Simulation summary

scheelite-type MoSrO₄ [I4₁/a]
functional: B3LYP
volume per atom: 15.2 Å3/atom
measured: volume 14.59 Å³/atom (diffraction)

B2 RuTi [Pm3̄m]
functional: MS2
ΔEf: -0.83 eV/atom
measured: formation enthalpy -154 kJ/mol, or -0.798 eV per atom (by calorimetry)

wulfenite (MoPbO₄)
functional: r2SCAN
a-axis lattice constant: 5.458 Å
unit cell dimension c: 12.068 Å
measured: a = 5.41, c = 12.08 Å

Y3Fe5O12 [Ia-3d]
functional: PBE0
volume per atom: 11.8 Å3/atom
measured: volume 11.79 Å³/atom (diffraction)

ZrCuRbSe₃ [Cmcm]
functional: vdW-DF2
a-axis lattice constant: 4.054 Å
b lattice parameter: 15.503 Å
unit cell dimension c: 10.579 Å
measured: a = 3.895 Å (single crystal, 293 K, single-crystal X-ray diffraction, on the paper's own axes)

fluorite-type HgF₂
functional: HSE06
theoretical direct band gap: 2.89 eV

Ni₂LuB₂C [I4/mmm]
functional: r2SCAN
sound velocity, longitudinal: 6.04 km/s
Debye temperature TD: 469 K
measured: Debye temperature 360 K (calorimetric, specific heat)

GdCd₄O₁₀B₃ [Cm]
functional: B3LYP
theoretical direct band gap: 3.94 eV

W₂BiEuO₉ [Pnma], geometry: r2SCAN
functional: HSE06
theoretical direct band gap: 2.78 eV

AgIO3 [Pca21]
functional: r2SCAN+rVV10
theoretical bandgap: 2.68 eV
measured: band gap 3.4 eV (approximate value)

anti-NiAs-type CrH
functional: BLYP
shear modulus (isotropic average): 133 GPa
E (polycrystalline average): 334 GPa
orientation-averaged Poisson's ratio: 0.253
elastic stiffness constant C11: 382 GPa
elastic stiffness constant C12: 157 GPa
elastic stiffness constant C13: 134 GPa

alpha-GaF₃, geometry: r2SCAN
functional: LC-ωPBE
theoretical direct band gap: 13.63 eV
measured: band gap 9.8 eV